First-principles data

We ran DFT-PBEsol on Ca<sub>3</sub>In<sub>2</sub>O<sub>5</sub>Se [P4/mmm, No. 123] and found that its calculated direct gap E<sub>g</sub>,dir is 1.020 eV.
We ran DD-r2SCANH on YScO<sub>4</sub> [Cm, No. 8] (+1% (001) biaxial strain) and found that its calculated direct gap E<sub>g</sub>,dir is 6.303 eV.
We ran HSE06+D3 on C4H11NO2S [Pmn21] and found that its calculated direct gap E<sub>g</sub>,dir is 8.095 eV and its orientationally averaged effective hole mass (harmonic average) is 1.468 m_0.
We ran DSH on Ag<sub>3</sub>InP<sub>2</sub>O<sub>8</sub> [C2/m, No. 12] (-1.5% (001) biaxial strain) and found that its calculated direct gap E<sub>g</sub>,dir is 4.751 eV.
We ran DFT-HSE06 on GaAl5As6 [Pmm2] (at 2 GPa) and found that its calculated direct gap E<sub>g</sub>,dir is 2.062 eV.
We ran WC on LaF3 [P63/m] and found that its calculated direct gap E<sub>g</sub>,dir is 6.762 eV. As measured, LaF3 (P-3c1) has a band gap of 10.0 eV (approximate).
When Pb<sub>3</sub>CdSe<sub>4</sub> [R-3m, No. 166] is calculated with PBE0, the calculated direct gap E<sub>g</sub>,dir is 1.357 eV.
We ran HSE12s on Cs4BeAs2 [R-3m] and found that its calculated direct gap E<sub>g</sub>,dir is 1.705 eV.
We ran LAK on Fe2Si8As3P5 [P1] (P1 order with 58% unlike pairs) and found that its calculated direct gap E<sub>g</sub>,dir is 1.556 eV.
We ran HSE06@PBE on anatase-type SnO<sub>2</sub> [I4<sub>1</sub>/amd, No. 141] and found that its calculated direct gap E<sub>g</sub>,dir is 3.697 eV. Measurements on SnO2 (P42/mnm) find a band gap of 3.54 eV.
We ran vdW-DF-cx on tetradymite-type Bi<sub>2</sub>Se<sub>2</sub>Te (+3% (11-20) biaxial strain) and found that its calculated direct gap E<sub>g</sub>,dir is 0.905 eV. As measured, unstrained Bi2Se2Te (alloy, R-3m) has a band gap of 0.25 eV (ARPES at 10-80 K).
When CSe<sub>2</sub> [Pbcn, No. 60] is calculated with DD-RSH-CAM, the calculated direct gap E<sub>g</sub>,dir is 3.936 eV.
When AgCd<sub>2</sub>AlSe<sub>4</sub> [I-42m, No. 121] is calculated with TPSSh, the calculated direct gap E<sub>g</sub>,dir is 1.607 eV.
When C<sub>3</sub>H<sub>9</sub>ClSn [P2<sub>1</sub>/m, No. 11] is calculated with HSE06+D3, the calculated direct gap E<sub>g</sub>,dir is 6.058 eV.
When C<sub>3</sub>H<sub>5</sub>NS<sub>2</sub> [P-1, No. 2] (P = 3 GPa) is calculated with DFT (LDA), the calculated direct gap E<sub>g</sub>,dir is 2.435 eV.
When Pb<sub>2</sub>ZnGe<sub>2</sub>O<sub>7</sub> [P-42<sub>1</sub>m, No. 113] (P = 3 GPa) is calculated with mBJ, the calculated direct gap E<sub>g</sub>,dir is 3.575 eV.
We ran DFT-HSE06 on Cs<sub>2</sub>CuBrCl<sub>6</sub> [I4/mmm, No. 139] and found that its calculated direct gap E<sub>g</sub>,dir is 1.545 eV.
When β-AgGaO<sub>2</sub> is calculated with DFT-HSE06, the calculated direct gap E<sub>g</sub>,dir is 1.925 eV and the optical transition energy (median) is 8.907 eV. In experiments on it, the band gap is 2.18 eV (β, cristobalite structure).
We ran HSE06+D3 on C<sub>4</sub>H<sub>16</sub>B<sub>5</sub>NO<sub>11</sub> [P1, No. 1] (+1.5% (001) biaxial strain) and found that its calculated direct gap E<sub>g</sub>,dir is 7.194 eV.
When SrPbCl<sub>6</sub> [R-3m, No. 166] (keeping the SrPtCl<sub>6</sub> lattice) is calculated with mTASK, the calculated direct gap E<sub>g</sub>,dir is 1.922 eV.
We ran PBE0 on Pb<sub>2</sub>CdSnSe<sub>4</sub> [P3m1, No. 156] (keeping the Pb<sub>2</sub>CdZnSe<sub>4</sub> lattice) and found that its calculated direct gap E<sub>g</sub>,dir is 2.104 eV.
We ran rVV10 on CO<sub>2</sub> [Pbcn, No. 60] (P = 4.5 GPa) and found that its calculated direct gap E<sub>g</sub>,dir is 6.473 eV.
When ZnHg<sub>3</sub>Te<sub>4</sub> [Amm2, No. 38] is calculated with DFT-HSE06, the calculated direct gap E<sub>g</sub>,dir is 0.324 eV.
When Sb<sub>2</sub>TeO<sub>6</sub> [Ccce, No. 68] is calculated with SCAN, the calculated direct gap E<sub>g</sub>,dir is 1.684 eV.